Simulation summary

Compound & Symmetry & System & expt. & Functional & Remark & Result \\
\hline
betaII-lithium orthovanadate & - & - & optical gap = 3.87 eV (single crystal, UV-visible transmission edge) & HSE & - & theoretical minimum direct band gap 5.719 eV \\
lanthanum yttrium oxide La₄Y₂O₉ & #12 & P = 10 GPa & - & GGA-PBEsol & - & volume per atom 14.0 A^3/atom \\
titanium molybdenum phosphide TiMoP & #31 & +1.2% equibiaxial strain in (001) & - & GGA-PBEsol & - & N(E) within ~0.4 eV of EF 0.584 states/eV per atom; elastic strain energy 4.694 meV atom⁻¹; avg. in-plane stress (+ = tension) 4.564 GPa \\
hafnium zirconium titanium nitride HfZrTiN₃ & #156 & -1.5% equibiaxial strain in (0001) & - & GGA-PBE & - & volume per atom 11.0 A^3/atom \\
L10 NiFe & P4/mmm & +1% uniaxial strain along [100], other dimensions held & unstrained Fe0.5Ni0.5 (alloy, Fm-3m): saturation moment per atom = 1.56 μB (single crystal, 300 K, disordered, volume magnetization) & DFT-LDA & - & magnetization M 1.63 Bohr magnetons per atom \\
ordered ZrSe₁.₅Te₀.₅ & #8 & +1% equibiaxial strain in (100) & - & PBE+D3(BJ) & - & volume per atom 25.9 A^3/atom \\
ordered In₀.₂₅Ga₀.₇₅Se & #156 & - & - & PBE+D3(BJ) & - & stiffness matrix element C33 38.30 GPa; stiffness matrix element C44 9.10 GPa; Poisson's ratio from the Hill-averaged bulk and shear moduli 0.256; directionally averaged hole effective mass (harmonic mean) 0.181 mₑ \\
gahnite (zinc aluminate) & - & -2.4% equibiaxial strain in (001) & - & GGA-PBE & doubtful: the differences between the cells may be largely numerical noise or rounding & electron band mass 0.35 mₑ \\
Al1 B4 N1 Sb4 & #160 & - & - & GGA-PBEsol & - & bulk modulus B0 107 GPa \\
molybdenum carbide Mo₆C₅ & #12 & +1.6% equibiaxial strain in (001) & - & PET-MAD-S 1.6 (machine-learned potential) & - & volume per atom 11.6 A^3/atom \\
intermetallic PdFe & #221 & - & PdFe (alloy, Fm-3m): saturation moment per atom = 1.685 μB (magnetic induction) & GGA-PBE & not the ground state & magnetization M 1.71 Bohr magnetons per atom \\
CdSnZn2O4 & C2/m & on the lattice of MgSnZn2O4 & - & GGA-PBE & - & average nearest-neighbour interatomic distance 2.133 Å; ⟨dNN⟩ (Cd site, 6-fold coordination) 2.325 Å \\
tungsten molybdenum rhenium selenide WMo₂ReSe₈ & #25 & -1% equibiaxial strain in (010) & - & GFN1-xTB (tight binding) & doubtful: it relaxed to a cell whose proportions differ from the given one's by over 8% & N(E) within ~0.4 eV of EF 0.246 states/eV per atom; elastic strain energy 1.869 meV atom⁻¹; avg. in-plane stress (+ = tension) -1.343 GPa \\
Al2 N1 P1 & #164 & - & - & DFT-LDA & - & volume per atom 16.3 A^3/atom \\
Ruddlesden–Popper Ba₃Sn₂O₇ & - & - & - & r²SCAN & without LO-TO splitting & highest phonon wavenumber at q = 0 (without LO–TO splitting) 658 cm^-1 \\
Ge1 O8 Ti3 & #3 & - & - & GGA-PBEsol & - & formation energy per atom -2.78 eV/atom \\
ilmenite-type calcium tin oxide & - & P = 3 GPa & CaSnO3 (R-3) at ambient pressure: band gap = 4.4 eV (powder, optical absorption) & HSE06@PBE & - & theoretical band gap Eg 4.92 eV \\
D022 zirconium trialuminide & #139 & - & - & SCAN & - & N(E) within ~0.2 eV of EF 0.323 states/eV per atom \\
CoCu2 & C2/m & - & - & GGA-PBE & - & formation energy per atom 0.15 eV/atom \\
fct iron platinum & - & +1.6% equibiaxial strain in (001) & - & SevenNet-0 (machine-learned potential) & without LO-TO splitting & highest phonon wavenumber at q = 0 (without LO–TO splitting) 146 cm^-1 \\
indium aluminum nitride In₂AlN₃ & #119 & - & - & GGA-PBEsol & - & θD from elastic constants 467.6 K \\
titanium niobium oxide TiNb₃O₈ & #10 & in the unit cell of TiV₃O₈ & - & rVV10 & - & N(E) within ~0.4 eV of EF 0.442 states/eV per atom \\
N-phase sodium niobium oxide & - & under uniaxial strain of -0.75% in the [0001] direction & - & optB86b-vdW & doubtful & electron band mass 1.00 mₑ \\
ordered K₀.₅Na₀.₅Cl & #166 & - & - & RPBE & - & theoretical minimum direct band gap 5.018 eV \\